First-principles data

## zinc-blende CdS [F-43m], +3.6% uniaxial strain along [111]
DFT-PBEsol results
remark: without LO-TO splitting
highest-frequency Γ mode without LO–TO splitting: 228 cm^-1
measured: CdS (F-43m): highest zone-centre phonon = 246 cm⁻¹ (film, 4.1 nm, 100 K, in situ resonant Raman)

## CuS [P63/mmc, hexagonal]
DFT-PBEsol results
mass density: 5.591 g cm⁻³
mean nearest-neighbour distance: 2.428 angstrom
a: 3.552 angstrom
lattice parameter c: 5.197 angstrom
mean bond length between the Cu site and its 8 nearest neighbours: 2.470 angstrom
measured: CuS (covellite, P63/mmc): density = 4.7 g/cm³ (specific gravity)